Calculated properties

hexagonal TlScS₂ (space group P6₃/mmc) by DFT-LDA -> computed direct gap E_g,dir 1.551 eV
L12-ordered Pt₃Cr by SevenNet-0 (machine-learned potential) -> minimum optical phonon frequency ω_min at the Γ point (imaginary modes negative) 69.61 1/cm
monoclinic Ni₃Sb₂PBr (space group C2) by DFT-LDA -> electronic density of states near the Fermi level (within about 0.4 eV) 0.530 states/eV per atom
trigonal SiGe (space group P3m1), at 1 GPa by Tersoff (force field) (remark: without LO-TO splitting) -> top zone-centre optical mode 512 1/cm; vs observed: Si0.5Ge0.5 (diamond-type random alloy, Fd-3m): highest zone-centre phonon 490 cm⁻¹ (film, 300 K, Raman scattering)
monoclinic Ta₂ZrCdO₈ (space group Cm) by SevenNet-0+D3(BJ) (machine-learned potential) -> formation energy -2.66 eV/atom
ZrSSe (space group P3m1) by PBE+D3(BJ) -> C33 47.43 GPa, C44 13.35 GPa
TiZrSeS₃O₂, 2D form, +4% biaxial strain in its plane by DFT (PBEsol) -> harmonic mean of the directional hole effective masses 0.412 m0, E(ε) − E(0) 23.37 meV per atom, average in-plane stress (tensile positive) 4.361 N/m
monoclinic Ge₈SSe₇ (space group Cm), -2.25% uniaxial strain along [010] by DFT-LDA -> conduction-band effective mass 0.23 m0
inverse Heusler Mn2NiSi (space group F-43m) by DFT (PBEsol) (remark: not the ground state) -> computed E_gap 0.00 eV
ReVS₄, 2D form, -1% biaxial strain in its plane by MACE-MPA-0 (machine-learned potential) -> E(ε) − E(0) 2.281 meV per atom, average in-plane stress (tensile positive) -1.260 N/m
monoclinic TiW₂ZrSi₄ (space group Pm), +1.5% biaxial strain in the (001) plane, other dimensions held by WC -> electronic density of states near the Fermi level (within about 0.2 eV) 0.682 states/eV per atom
hexagonal Ga₂Th (space group P6/mmm), -1.5% biaxial strain in the (0001) plane by DFT (PBEsol) -> lattice parameter along the a axis 4.157 Å, cell parameter along the c axis 4.257 Å, crystal density 9.685 g/cm³, average nearest-neighbor distance 2.669 Å, shortest Ga nearest-neighbour distance 2.400 Å, maximum distance from Ga to its first-shell neighbors 2.400 Å; vs observed: unstrained Ga2Th (P6/mmm): a = 4.249, c = 4.253 Å (diffraction)